First-principles data

* ScTaS6 (Pm): rev-vdW-DF2 volume 19.4 Å³ per atom
* GaInO3 (#8), F_O center (next to 2 Ga), 1 out of 18: DFT-PBE substitution energy E_sub -0.29 eV
* NiAs-type PV (#194), (10-10) surface, 10.7 Å slab: rVV10 electronic DOS in a window of about ±0.2 eV centered on the Fermi energy 0.898 states/eV per atom
* N2WZr (#187): DFT-r2SCAN electronic DOS in a window of about ±0.4 eV centered on the Fermi energy 0.379 states/eV per atom
* Se3TeW2 (#164), Te_W^× center (next to 6 Se), supercell size: 36 atoms: rev-vdW-DF2 mean outward displacement of first-shell atoms from the defect site 0.198 Å, max. displacement of host atoms 0.212 Å
* bcc Cr, (0 0 1) surface, 7.0 Å slab: DFT-PBEsol (remark: doubtful) mean nearest-neighbor separation 2.401 Å, z_max − z_min of the slab's atomic positions 5.520 Å, shortest interatomic distance d_min 2.387 Å
* CN2Zr3 (#164), V_C^× center, 24-atom supercell, elemental reference states: PET-OMat-S (machine-learned potential) E_form 1.65 eV
* Sn, (110) surface slab, ~12 Å thick, outermost Sn replaced by In: WC electronic DOS in a window of about ±0.2 eV centered on the Fermi energy 0.641 states/eV per atom
* MgO4Zn3 (#221): DFT-r2SCAN calculated electronic band gap 1.88 eV; vs experiment: Mg0.25Zn0.75O (alloy, wurtzite, P63mc): band gap = 3.8 eV (film, 300 K, optical absorption)
* stishovite (O2Si) (#136), (0 0 1) surface, 6.7 Å slab: HSE06@PBE calculated electronic band gap 4.36 eV; vs experiment: bulk O2Si (P42/mnm): optical gap = 8.75 eV (single crystal, 290 K, optical absorption threshold)
* zinc-blende AsGa (#216), (1 1 0) surface, 12.2 Å slab: DFT-PBE calculated electronic band gap 0.86 eV; vs experiment: bulk AsGa (zincblende, F-43m): band gap = 1.43 eV
* Na2PtH6 (Fm-3m), (110) surface, 7.7 Å film: HSE06@PBE calculated electronic band gap 4.71 eV
* AlBMo MAB phase, V_Mo^× center, 30-atom supercell, elemental reference states: PET-OMat-S (machine-learned potential) E_form 2.45 eV
* Cd2SSe (#166), (11-20) surface, 7.9 Å slab: PET-MAD-S 1.6 (machine-learned potential) surface energy per unit area 0.61 J m-2
* ZrSnS4 (P2/m), sheet, 1 layer: r2SCAN+rVV10 calculated Eg^dir 1.266 eV
* NbMoSe2Te2 (P-6m2), Sb substituting for Nb, 1 in 4: DFT-PBE (remark: doubtful) electronic DOS in a window of about ±0.4 eV centered on the Fermi energy 0.328 states/eV per atom